| crystal | symmetry | system | theory | volume [Å³/atom] | experiment |
|---|---|---|---|---|---|
| C1 Mo2 N1 Ti2 | I-4m2 | - | DFT-PBEsol | 12.4 | - |
| N2 O1 Sn1 Ti2 | I4mm | - | MACE-MPA-0 (machine-learned potential) | 12.5 | - |
| Bi1 Li3 O4 | Pmn2₁ | - | PET-OMAD-S (machine-learned potential) | 11.9 | - |
| AgCd2AlTe4 | Amm2 | - | DFT-PBEsol | 32.1 | - |
| Au1 Bi1 Cu1 Sn1 | P3m1 | - | DFT-r2SCAN | 22.2 | - |
| Li2CdZnP2 | R3m | -2% biaxial strain in the (0001) plane | DFT-PBEsol | 16.3 | - |
| fcc Rh | - | under 5 GPa pressure | MS2 | 13.4 | Rh (Fm-3m) at ambient pressure: volume = 13.75 Å³/atom (diffraction) |
| double perovskite Ca₂TiSiO₆ | - | uniaxial [001] strain of +1.2% | PET-OMat-S (machine-learned potential) | 10.5 | unstrained Ca2TiSiO6 (Fm-3m): volume = 10.17 Å³/atom (diffraction) |
| As4 In5 Sb1 | Cm | - | MACE-MPA-0 (machine-learned potential) | 30.9 | - |
| S2 Se1 Ti3 | P-6m2 | - | DFT-PBE | 15.6 | - |
| Al2 Ba1 O6 Zr1 | P2₁/m | under 1.5 GPa pressure | PET-MAD-S 1.6 (machine-learned potential) | 13.6 | - |
| Al1 Bi2 O6 Ru1 | P4/mmm | - | SevenNet-0 (machine-learned potential) | 11.9 | - |
| Hf2 K1 O6 Y1 | P4/mmm | - | DFT-PBE | 13.7 | - |
| Ba2Sb2O5 | P21/c | +1% biaxial strain in the (001) plane | DFT-PBE | 18.7 | - |
| Hf1 Pt1 S4 | P2/m | uniaxial [001] strain of -1.6% | MACE-MPA-0+D3(BJ) (machine-learned potential) | 19.8 | - |
| Fe1 Ni1 | Cm | +1% equibiaxial strain in (001) | DFT-PBE | 11.4 | unstrained Fe1 Ni1 (P4/mmm): volume = 11.49 Å³/atom (diffraction) |
| Ag5 Sn2 Zr1 | Pmm2 | - | DFT (LDA) | 18.4 | - |
| Hf1 N5 Ti4 | I4/m | - | LAK | 10.2 | - |
| ZnCdSeTe | Pmm2 | - | PET-OMat-S (machine-learned potential) | 29.7 | - |
| NaCl-type CsBr | - | under 3 GPa pressure | SCAN | 41.4 | - |
| As1 Cs2 I6 Li1 | P4/mmm | +3% equibiaxial strain in (001) | DFT-PBEsol | 40.3 | - |
| CuO | P42/mmc | +1.2% uniaxial strain along [001] | CHGNet 0.3.0 (machine-learned potential) | 11.1 | unstrained CuO (C2/c): volume = 10.13 Å³/atom (diffraction) |
| Ag1 Nb2 O7 Sc1 | I-4m2 | under 2.5 GPa pressure | DFT-PBEsol | 13.5 | - |
| Ge1 Si6 Sn1 | P-42m | uniaxial [110] strain of +1.5% | DFT-PBE | 22.7 | - |
| Hg1 Mg1 Se2 | P3m1 | - | revPBE | 29.6 | - |
| Ge2 Pt3 Ru1 Si2 | Pm | - | DFT-PBEsol | 15.1 | - |
| Cd1 Hg1 S4 Zn2 | P1 | P1-ordered, unlike-pair fraction 54% | Stillinger-Weber (force field) | 22.3 | - |
| Ga1 In1 O4 Zn1 | R3m | +1.2% equibiaxial strain in (0001) | DFT-PBEsol | 11.9 | - |
| Ge9 Sn1 | R3m | uniaxial [1-100] strain of -1.2% | SevenNet-0 (machine-learned potential) | 24.9 | - |
| CdHgS2 | R3m | - | Stillinger-Weber (force field) | 25.0 | - |
| tetragonal ZrOS | P4/nmm | +1% biaxial strain in the (001) plane | SevenNet-l3i5 (machine-learned potential) | 14.2 | unstrained ZrOS (P213): volume = 15.40 Å³/atom (diffraction) |
| chalcopyrite CuAlSe2 | I-42d | - | DFT-PBE | 22.3 | volume = 21.54 Å³/atom (diffraction) |